Lattice constant a: theory against experiment

Cs2TlFeF6 (Fm-3m): calculated: LDA 8.97 Å; PBE 9.375 Å; PBE+U 9.377 Å | lab: 9.222 Å (cubic elpasolite)
HoCo4B4 (P42/nmc): calculated: PBE 4.996 Å | lab: 5.02 Å (298 K)
MnAu (P4/mmm): calculated: r²SCAN 3.202 Å | lab: 3.28 Å (B2, tetragonally deformed); 3.287 Å (tetragonal)
IrSb (P63/mmc): calculated: r²SCAN 4.028 Å; PBEsol 4.017 Å | lab: 3.978 Å (NiAs type, 298 K); 3.987 Å (NiAs type); 3.98 Å (NiAs type)
Mg3Nb6O11 (P-3m1): calculated: r²SCAN 6.049 Å; HSE06 6.023 Å; PBEsol 6.019 Å | lab: 6.042 Å (diffraction); 6.042 Å (single crystal, single-crystal X-ray diffraction)
NdFe4Al8 (I4/mmm): calculated: PBEsol 8.653 Å; PBE 8.78 Å | lab: 8.78 Å (ThMn12 type, X-ray diffraction)
D019 Ti3Ga (P63/mmc): calculated: r²SCAN 5.685 Å; PBEsol 5.62 Å | lab: 5.76 Å (D0_19 (Ni3Sn type)); 5.741 Å (D0_19 (Ni3Sn type)); 5.75 Å (Ni3Sn type); 5.742 Å (diffraction)
rock-salt TbSe (Fm-3m): calculated: PBEsol 5.74 Å | lab: 5.74 Å (NaCl type)